We ran PET-OMAD-S (machine-learned potential) on C5Si3TaTi [No. 8] (+2% uniaxial strain along [001]) and found that its average volume per atom is 11.7 Å3/atom.

We ran SCAN on CsF2Tl [No. 38] and found that its calculated VBM–CBM gap is 3.49 eV.

When B2S4Sr [No. 148] is calculated with BEEF-vdW, the calculated VBM–CBM gap is 3.13 eV.

We ran r2SCAN on AgBiCa [No. 186] (at 4 GPa) (remark: doubtful: the gap is so narrow that the bands may be crossed or inverted) and found that its calculated VBM–CBM gap is 0.10 eV.

When Co4Fe5Ni [No. 83] is calculated with MACE-MPA-0 (machine-learned potential), the shear modulus (VRH average) is 92.73 GPa, the Hill-averaged Young's modulus is 240.8 GPa, the elastic tensor component C11 is 321.9 GPa, the elastic tensor component C12 is 108.2 GPa, the elastic tensor component C13 is 166.7 GPa and the elastic tensor component C33 is 266.8 GPa.

We ran optB86b-vdW on ordered AlP0.5As0.5 [No. 1] (remark: doubtful: it includes the strain energy of another functional's geometry) and found that its configurational energy (I-42d ordering taken as zero) is 2.780 meV/atom.

We ran HSE06 on CuGe2InO6 [No. 146] (on the lattice of CuInSi2O6) and found that its calculated lowest direct bandgap is 1.815 eV.

When platinum [No. 225] (-1.2% uniaxial strain along [001]) is calculated with LAK, the average volume per atom is 16.0 Å3/atom. When unstrained Pt (Fm-3m) is measured, the volume is 15.08 Å³/atom (diffraction).